Computed values

When beta-BiFeO3 is calculated with r2SCAN, the computed band-gap energy is 1.57 eV.
We ran PBEsol on rhombohedral Pd3Rh2 (R-3m, rhombohedral) and found that its computed band-gap energy is 0.00 eV.
When Ge8Se7S (P-1) is calculated with DD-r2SCANH with spin-orbit coupling, the computed band-gap energy is 1.42 eV.
We ran HSE06 on orthorhombic CoCuN2Sr2 (Pmmm, orthorhombic) and found that its computed band-gap energy is 0.61 eV.
We ran r2SCAN on orthorhombic RuZn5 (Immm, orthorhombic) and found that its computed band-gap energy is 0.00 eV.
We ran HSE06 on RbIn3O5 (Pnma) and found that its computed band-gap energy is 3.01 eV.
We ran PBEsol on cubic SnY3 (Pm-3m, cubic) and found that its computed band-gap energy is 0.00 eV.
When tetragonal CuGaGeS4 (I-4, tetragonal) is calculated with HSE06, the computed band-gap energy is 2.82 eV.
We ran r2SCAN on cubic Al5Se8 (F-43m, cubic) and found that its computed band-gap energy is 0.00 eV.
As measured, NbO4Y (C2/c) has an optical gap of 4.4 eV (luminescence excitation spectrum). When fergusonite NbO4Y (C2/c, monoclinic) is calculated with HSE06, the computed band-gap energy is 5.13 eV.
We ran HSE06 with spin-orbit coupling on orthorhombic CdClHgP (Pmma, orthorhombic) and found that its computed band-gap energy is 2.61 eV.
When orthorhombic ordered Cs0.75K0.25S (Pmm2, orthorhombic) is calculated with HSE06, the computed band-gap energy is 2.68 eV.
We ran r2SCAN+rVV10 on monoclinic Ag2HgSSe3Sn (Cm, monoclinic) and found that its computed band-gap energy is 0.12 eV.
We ran HSE06 on LiNb2O5 (P1) and found that its computed band-gap energy is 1.35 eV.
We ran HSE06 on BaPbO3 (Imma) and found that its computed band-gap energy is 0.50 eV.
When orthorhombic SnSr2 (Pnma, orthorhombic) is calculated with HSE06, the computed band-gap energy is 0.53 eV.
As measured, GeO6Se2 (P21/c) has a band gap of 5.27 eV (powder, optical diffuse reflectance). We ran HSE06 on monoclinic GeO6Se2 (P21/c, monoclinic) and found that its computed band-gap energy is 5.83 eV.
We ran HSE06 on orthorhombic BiGaO3 (Pcca, orthorhombic) and found that its computed band-gap energy is 3.11 eV.
Measurements on GeTe (amorphous) find an optical gap of 0.5 eV (300 K, photon energy where absorption coefficient is 100 cm-1, optical absorption). We ran HSE06 on GeTe (Pnma) and found that its computed band-gap energy is 0.64 eV.
We ran DD-r2SCANH with spin-orbit coupling on monoclinic ordered HfSe1.5S1.5 (Pm, monoclinic) and found that its computed band-gap energy is 1.43 eV.
We ran HSE06 on BaGa4O7 (Pnma) and found that its computed band-gap energy is 4.58 eV.
When Mg2GaAsN4 (Pmn21) is calculated with G0W0 with spin-orbit coupling, the computed band-gap energy is 3.98 eV.
We ran HSE06 on BeSiP2 (I-42d) and found that its computed band-gap energy is 1.87 eV.
We ran HSE06 on monoclinic MgO9Ti4 (C2/m, monoclinic) and found that its computed band-gap energy is 4.05 eV.
When delafossite LaCuO2 (R-3m) is calculated with HSE06+D3, the computed band-gap energy is 3.92 eV.
When hexagonal CsPZn (P63/mmc, hexagonal) is calculated with HSE06, the computed band-gap energy is 1.10 eV.
We ran PBE0 on monoclinic AlB2BiO6 (C2, monoclinic) and found that its computed band-gap energy is 6.37 eV.
When BaGdCl5 (C2/c) is calculated with HSE06, the computed band-gap energy is 5.23 eV.
We ran HSE06 on K4(C4H4O6)2·H2O (C2) and found that its computed band-gap energy is 6.32 eV.
When tetragonal AgGaTe3Zn (I-42d, tetragonal) is calculated with HSE06, the computed band-gap energy is 1.33 eV.
We ran HSE06 on orthorhombic La2O5Sr2 (Cmcm, orthorhombic) and found that its computed band-gap energy is 4.53 eV.
We ran optB88-vdW on cubic Hf3Ni3Sb4 (I-43d, cubic) and found that its computed band-gap energy is 0.59 eV.